DFT results

formula, symmetry, method, remark, result, expt.
BFe8Ga7O48Te8, "P3, trigonal", HSE06, the magnetic order is undecided, maximum magnetic moment on an individual atom 4.13 μB; saturation magnetization 0.00 T; ferromagnetic stabilization energy relative to the lowest competing magnetic order -16 meV per magnetic atom, -
Sr3Ca4Co4Ge(PO4)8, P1, r2SCAN+U, -, maximum magnetic moment on an individual atom 2.58 μB; saturation magnetization 0.00 T; ferromagnetic stabilization energy relative to the lowest competing magnetic order -2 meV per magnetic atom, -
cubic Laves phase Fe2Lu, -, r2SCAN, -, maximum magnetic moment on an individual atom 2.51 μB; saturation magnetization 0.92 T; Fermi-level spin polarization magnitude 74 %; ferromagnetic stabilization energy relative to the lowest competing magnetic order 82 meV per magnetic atom, "ordered moment = 1.7 μB (C15 cubic Laves, for Fe, neutron diffraction), saturation moment per atom = 1 μB (upper end of the range 2.85-3.00 quoted from two earlier measurements)"
Sc5MgIn3, P63/mcm, r2SCAN, the magnetic order is undecided, maximum magnetic moment on an individual atom 0.39 μB; saturation magnetization 0.00 T; Fermi-level spin polarization magnitude 0.00 %; ferromagnetic stabilization energy relative to the lowest competing magnetic order -2 meV per magnetic atom, -